Simulation summary

SnSeTe (space group P3m1), (11-20) surface, 4.1 Å film; r²SCAN (remark: doubtful: it includes the strain energy of another functional's geometry); surface energy 0.3 J/m2
hexagonal ordered W$_{0.5}$Mo$_{0.5}$S$_{2}$ (space group #187), neutral S interstitial, cell size N$_{atoms}$ = 24; GFN1-xTB (tight binding); calculated widest gap near the Fermi level 0.733 eV; calculated gap between filled and empty levels 0.733 eV; vs lab value: undoped W0.5Mo0.5S2 (alloy, P63/mmc): band gap 1.4 eV (photoluminescence at ambient conditions)